Simulation summary

When GeSiO4 (P321) (under biaxial strain of -0.8% in the (0001) plane) is calculated with r2SCAN meta-GGA (remark: doubtful), the directionally averaged hole effective mass (harmonic mean) is 2.156 m_0.
We ran DFT (PBEsol) on TiTaSi2 (P-6m2) and found that its volume is 15.1 Å^3/atom.
When CoNiCu (C2) (under biaxial strain of -4.5% in the (010) plane) is calculated with EAM (force field), the strain-induced change in total energy is 47.37 meV/atom and the mean biaxial stress (tension positive) is -15.04 GPa.
When VReS2Te2 (P-6m2) is calculated with DFT (PBEsol), the net spin moment is 0.14 μB/atom.
We ran DFT (PBE) on a sheet of Sb6SSe2Te6 and found that its a-axis length is 7.286 angstrom, its average nearest-neighbour interatomic distance is 2.933 angstrom and its thickness excluding van der Waals radii is 7.298 angstrom.
When Ru11Ir (Pmm2) is calculated with DFT (PBE), the calculated VBM–CBM gap is 0.00 eV.
We ran r2SCAN meta-GGA on wolframite-type MgWO4 ((100) in-plane biaxial strain of +1.6%, no out-of-plane cell relaxation) and found that its electron effective mass is 2.35 m_0.
When Cu2OSe (P-4m2) (under biaxial strain of +1.6% in the (001) plane) is calculated with DFT (PBE), the volume is 15.9 Å^3/atom.
We ran DFT (PBE) on TaNbC2 (R-3m) and found that its electronic DOS in a window of about ±0.2 eV centered on the Fermi energy is 0.337 states/eV per atom and its average band velocity magnitude at E_F is 7.640 10⁵ m/s.
When SnSi4C5 (P3m1) is calculated with HSE06@PBE, the calculated VBM–CBM gap is 1.81 eV.
When La2SiGe (Pmn2_1) is calculated with DFT-LDA, the ΔE_f is -0.80 eV per atom.
We ran PET-OMat-S (machine-learned potential) on GeSi11C2 (R3m) and found that its incompressibility is 94 GPa.
When LaSc2AlN4 (I-4m2) is calculated with PET-MAD-S 1.6 (machine-learned potential), the volume is 12.8 Å^3/atom.
We ran DFT (PBEsol) on CdSc2S4 (Fd-3m) and found that its ΔE_f is -1.59 eV per atom.
When CuGaSiO4 (I2_12_12_1) (P = 3 GPa) is calculated with DFT (PBEsol), the electron effective mass is 0.54 m_0.
When Ba2ZrSnO6 (P4/mmm) is calculated with DFT (PBEsol) (remark: without LO-TO splitting), the highest phonon wavenumber at q = 0 (without LO–TO splitting) is 704 cm^-1.
When ZrOSe (P4/nmm) is calculated with SevenNet-0 (machine-learned potential), the incompressibility is 147 GPa.
We ran SCAN on infinite-layer CaFeO2 (P4/mmm) (constrained to the CaCuO2 lattice) and found that its net spin moment is 0.89 μB/atom.
When Pb4SSe3 (Pmm2) is calculated with rev-vdW-DF2 (remark: doubtful), the electron effective mass is 0.14 m_0.
When Cu3In5Al (P3m1) is calculated with DFT (PBEsol), the calculated VBM–CBM gap is 0.00 eV.
When RhCo (R-3m) is calculated with RPBE, the net spin moment is 1.18 μB/atom.
We ran MACE-MPA-0 (machine-learned potential) on CsLaBi (I4/mmm) and found that its c44 is 8.30 GPa.
When Ba2NF (P-3m1) (under biaxial strain of +1.5% in the (0001) plane) is calculated with DFT (PBEsol), the electron effective mass is 0.64 m_0.
We ran PBE+D4 on CuInO2 (Pna2_1) (P = 8 GPa) and found that its volume is 12.4 Å^3/atom. Measurements on CuInO2 (R-3m) at ambient pressure find a volume of 13.60 Å³/atom (diffraction).